DFT results

According to r²SCAN+D3(BJ), C24H12Cl4N4O2S8 [P-1] (at 1 GPa) has a volume of 12.0 Å³/atom. When C24H12Cl4N4O2S8 (P-1) at ambient pressure is measured, the volume is 13.26 Å³/atom (293 K, diffraction). According to r²SCAN+rVV10, CuSnCd2O4 [No. 44] has a volume of 14.8 Å³/atom. At the r²SCAN level, Ag6Pd2Cr [No. 12] (remark: doubtful: it includes the strain energy of another functional's geometry) shows a formation energy of -0.01 eV/atom. According to r²SCAN, Sn3ZnPt4Ce2 [No. 115] (remark: doubtful: it includes the strain energy of another functional's geometry) has a formation energy of -0.83 eV/atom. At the MACE-MPA-0 (machine-learned potential) level, Cu4Ba3Sb4 [No. 12] (4 GPa) shows a volume of 25.2 Å³/atom. At the revTPSS level, CrPt7 [I4/mmm] shows a density of states within about 0.2 eV of the Fermi level of 1.349 states/eV per atom, a spin polarisation near the Fermi level of 34.56 % and a largest spin moment on one atom of 2.688 μB. According to AM05, AlFeV7Ta3 [No. 156] (keeping the Ta3Mn7FeAl lattice) has a density of states within about 0.4 eV of the Fermi level of 0.915 states/eV per atom. At the PBEsol level, W4MoGe3 [I4/mcm] (on the lattice of Nb4MoGe3) shows a density of states within about 0.4 eV of the Fermi level of 0.666 states/eV per atom, a shear modulus (Hill average) of 71.91 GPa, a Young's modulus (Hill average) of 189.9 GPa, an elastic constant C11 of 289.4 GPa, an elastic constant C12 of 141.0 GPa and an elastic constant C13 of 115.2 GPa.